With r²SCAN+U+rVV10, we obtain for SnPdNi<sub>2</sub>O<sub>5</sub> [Pm, no. 6] a largest atomic moment of 1.66 μB, a magnetisation of 0.06 T, a size of the spin polarisation at Fermi level of 3 % and a lead of parallel spins over the best other order of -60 meV per magnetic atom.
With r2SCAN, we obtain for V4MnNiIrSn [R3m] a largest atomic moment of 2.68 μB, a magnetisation of 0.00 T and a size of the spin polarisation at Fermi level of 0.00 %.
Calculations on Bi2VTe5 [Pm] with r²SCAN+rVV10 yield a largest atomic moment of 2.44 μB, a magnetisation of 0.00 T and a lead of parallel spins over the best other order of -8 meV per magnetic atom.
With r2SCAN, we obtain for SnCo<sub>6</sub>La<sub>12</sub> [Im-3, no. 204] (remark: the magnetic order is undecided) a largest atomic moment of 0.94 μB, a magnetisation of 0.01 T, a size of the spin polarisation at Fermi level of 1 % and a lead of parallel spins over the best other order of -17 meV per magnetic atom.
With r2SCAN, we obtain for Al<sub>17</sub>ZnFe<sub>9</sub> [I4mm, no. 107] a largest atomic moment of 1.08 μB, a magnetisation of 0.00 T, a size of the spin polarisation at Fermi level of 0.00 % and a lead of parallel spins over the best other order of -22 meV per magnetic atom.
With r²SCAN+rVV10, we obtain for Cr2SiOSe4 [R3m] a largest atomic moment of 2.98 μB, a magnetisation of 0.08 T and a lead of parallel spins over the best other order of -3 meV per magnetic atom.
With r2SCAN, we obtain for FeZrSi [Pnma, no. 62] a largest atomic moment of 2.35 μB, a magnetisation of 0.51 T, a size of the spin polarisation at Fermi level of 44 % and a lead of parallel spins over the best other order of 26 meV per magnetic atom.
With r2SCAN, we obtain for MoAl<sub>2</sub>O<sub>5</sub> [C2/c, no. 15] (remark: the magnetic order is undecided) a largest atomic moment of 1.12 μB, a magnetisation of 0.06 T, a size of the spin polarisation at Fermi level of 13 % and a lead of parallel spins over the best other order of 0.0 meV per magnetic atom.
With r²SCAN+rVV10, we obtain for Cu<sub>3</sub>TiP<sub>2</sub> [P4/mmm, no. 123] (remark: the magnetic order is undecided) a largest atomic moment of 0.38 μB, a magnetisation of 0.00 T, a size of the spin polarisation at Fermi level of 0.00 % and a lead of parallel spins over the best other order of -1 meV per magnetic atom.
Calculations on VOF [Fdd2] with r²SCAN+U yield a largest atomic moment of 1.56 μB, a magnetisation of 0.00 T and a lead of parallel spins over the best other order of -10 meV per magnetic atom.
With r²SCAN+U, we obtain for MoMnY<sub>2</sub>O<sub>6</sub> [P2<sub>1</sub>/c, no. 14] a largest atomic moment of 4.18 μB, a magnetisation of 0.29 T and a lead of parallel spins over the best other order of -20 meV per magnetic atom.
With r2SCAN, we obtain for TcSrO<sub>3</sub> [Cmc2<sub>1</sub>, no. 36] a largest atomic moment of 1.48 μB, a magnetisation of 0.00 T and a lead of parallel spins over the best other order of -274 meV per magnetic atom. Experiment gives TcSrO3 (orthorhombic perovskite, Pnma) an ordered moment of 2.13 μB (for Tc, 4 K).
Calculations on GaMn<sub>2</sub>Si [P4/mmm, no. 123] with r2SCAN yield a largest atomic moment of 3.00 μB, a magnetisation of 0.00 T, a size of the spin polarisation at Fermi level of 0.00 % and a lead of parallel spins over the best other order of -28 meV per magnetic atom.
With r2SCAN, we obtain for Ga<sub>3</sub>Fe [P6<sub>3</sub>/mmc, no. 194] a largest atomic moment of 1.77 μB, a magnetisation of 0.00 T, a size of the spin polarisation at Fermi level of 0.00 % and a lead of parallel spins over the best other order of -115 meV per magnetic atom.
With r2SCAN, we obtain for TmFe8Si4 [I4/mmm] (remark: 4f moments left out) a largest atomic moment of 2.66 μB, a magnetisation of 1.34 T, a size of the spin polarisation at Fermi level of 41 % and a lead of parallel spins over the best other order of 7 meV per magnetic atom.
Calculations on Ni2WO5 [P-1] with r²SCAN+U yield a largest atomic moment of 1.66 μB, a magnetisation of 0.00 T and a lead of parallel spins over the best other order of -16 meV per magnetic atom.
With r2SCAN, we obtain for Cr<sub>7</sub>Ge [P4/mmm, no. 123] (remark: the magnetic order is undecided) a largest atomic moment of 2.90 μB, a magnetisation of 0.32 T and a size of the spin polarisation at Fermi level of 35 %.
With r²SCAN+U, we obtain for MoVY<sub>2</sub>O<sub>6</sub> [P2<sub>1</sub>/c, no. 14] a largest atomic moment of 1.68 μB, a magnetisation of 0.10 T and a lead of parallel spins over the best other order of -17 meV per magnetic atom.
Calculations on AlNi<sub>3</sub>O<sub>6</sub> [R3, no. 146] with r2SCAN (remark: the magnetic order is undecided) yield a largest atomic moment of 1.18 μB, a magnetisation of 0.39 T, a size of the spin polarisation at Fermi level of 100 % and a lead of parallel spins over the best other order of 1 meV per magnetic atom.
With r2SCAN, we obtain for IrFe [Pm-3m, no. 221] a largest atomic moment of 3.35 μB, a magnetisation of 0.00 T, a size of the spin polarisation at Fermi level of 0.00 % and a lead of parallel spins over the best other order of -138.2 meV per magnetic atom.
With r²SCAN+U, we obtain for CeTm2O4 [R-3m] (remark: 4f moments left out) a largest atomic moment of 0.94 μB, a magnetisation of 0.00 T and a size of the spin polarisation at Fermi level of 0.00 %.
Calculations on Ru<sub>2</sub>YO<sub>5</sub> [Pnma, no. 62] with r2SCAN yield a largest atomic moment of 0.85 μB, a magnetisation of 0.00 T, a size of the spin polarisation at Fermi level of 0.00 % and a lead of parallel spins over the best other order of -7.7 meV per magnetic atom.
With r²SCAN+rVV10, we obtain for RuV2O7 [Cmcm] a largest atomic moment of 0.66 μB, a magnetisation of 0.00 T and a lead of parallel spins over the best other order of -88.4 meV per magnetic atom.
With r2SCAN, we obtain for GaCo<sub>5</sub>Fe<sub>2</sub> [P4/mmm, no. 123] a largest atomic moment of 3.03 μB, a magnetisation of 1.86 T, a size of the spin polarisation at Fermi level of 46 % and a lead of parallel spins over the best other order of 182 meV per magnetic atom.
With r2SCAN, we obtain for Ag<sub>2</sub>LaBa<sub>2</sub> [P2<sub>1</sub>/m, no. 11] a largest atomic moment of 0.36 μB, a magnetisation of 0.00 T, a size of the spin polarisation at Fermi level of 0.00 % and a lead of parallel spins over the best other order of -123 meV per magnetic atom.
Calculations on AgCu2PO4 [P-1] with r²SCAN+rVV10 yield a largest atomic moment of 0.71 μB, a magnetisation of 0.00 T, a size of the spin polarisation at Fermi level of 0.00 % and a lead of parallel spins over the best other order of -6 meV per magnetic atom.
With r²SCAN+U, we obtain for CuBaO<sub>2</sub> [P4<sub>2</sub>/mmc, no. 131] a largest atomic moment of 0.51 μB, a magnetisation of 0.00 T and a lead of parallel spins over the best other order of -100 meV per magnetic atom.
Calculations on VAgF<sub>5</sub> [C2/c, no. 15] with r²SCAN+U (remark: the magnetic order is undecided) yield a largest atomic moment of 0.77 μB, a magnetisation of 0.00 T and a lead of parallel spins over the best other order of -1 meV per magnetic atom.
With r²SCAN+U, we obtain for FeO [Immm] (remark: the magnetic order is undecided) a largest atomic moment of 3.45 μB and a magnetisation of 0.00 T. Experiment gives FeO (Fm-3m) an ordered moment of 4.03 μB (for Fe, for the composition Fe₀.₉₉O, at 8 K, by neutron diffraction, on a powder).
With r²SCAN+rVV10, we obtain for TiMnRuAl [F-43m] a largest atomic moment of 3.06 μB, a magnetisation of 0.00 T, a size of the spin polarisation at Fermi level of 0.00 % and a lead of parallel spins over the best other order of -31 meV per magnetic atom.
With r2SCAN, we obtain for Al<sub>8</sub>Fe<sub>2</sub>Mg<sub>3</sub>Cu<sub>4</sub>Te<sub>20</sub> [I-42m, no. 121] a largest atomic moment of 3.46 μB, a magnetisation of 0.00 T and a lead of parallel spins over the best other order of -371 meV per magnetic atom.
Calculations on ScTi9Te12 [C2/m] with PBEsol (remark: the magnetic order is undecided) yield a largest atomic moment of 0.73 μB, a magnetisation of 0.00 T, a size of the spin polarisation at Fermi level of 0.00 % and a lead of parallel spins over the best other order of -2 meV per magnetic atom.